Simulation summary

Calculations on Zr$_{4}$CN$_{3}$ in R$\bar{3}$m, no. 166 (+2.4% biaxial strain in (0001), no Poisson relaxation) with PBEsol yield a calculated bandgap energy of 0.00 eV.

Calculations on Pb$_{2}$NCl in R$\bar{3}$m, no. 166 (under an applied pressure of 1 GPa) with PBE yield a calculated bandgap energy of 0.00 eV.

Calculations on B3Al2Sb5 in I-4m2 (+1% biaxial strain in the (001) plane) with LAK yield a calculated bandgap energy of 0.43 eV.

With PBE0, we obtain for wurtzite InSb in P63mc (remark: doubtful: the run may have ended in a false, metastable or unconverged electronic or spin state) a calculated bandgap energy of 0.00 eV. When InSb (cubic, F-43m) is measured, the band gap is 0.18 eV (300 K).

Calculations on a freestanding sheet of gallium(II) sulfide (-3% equibiaxial in-plane strain) with HSE06@PBE yield a calculated bandgap energy of 3.57 eV.

Calculations on Ta2O5 in Pmmn with HSE06@PBE yield a calculated bandgap energy of 4.08 eV. When Ta2O5 (phase not stated) is measured, the band gap is 4.0 eV.

Calculations on Ag2BaSnS4 in C2/m with PBE yield a calculated bandgap energy of 0.00 eV. In the lab, Ag2BaSnS4 (orthorhombic, I222) shows a band gap of 1.77 eV (single crystal).

With r2SCAN, we obtain for barium dititanate in C2/m, no. 12 (+3% biaxial strain in (001), no Poisson relaxation) a calculated bandgap energy of 2.09 eV. In the lab, unstrained BaTi2O5 (C2) shows a band gap of 3.4 eV (single crystal, optical absorption edge).

Calculations on VW3S2Se6 in Pm with rev-vdW-DF2 yield a calculated bandgap energy of 0.00 eV.

With PBE, we obtain for MgNb$_{2}$Se$_{6}$ in P4$_{2}$/mnm, no. 136 a calculated bandgap energy of 0.00 eV.

Calculations on orthorhombic bismuth(III) selenide in Pnma, no. 62 with PBE+D3(BJ) yield a calculated bandgap energy of 0.87 eV. Experimentally, Bi2Se3 (tetradymite, R-3m) has a band gap of 0.27 eV (298 K).

Calculations on a freestanding sheet of Ca$_{2}$FeO$_{3}$Cl with r2SCAN yield a calculated bandgap energy of 0.00 eV.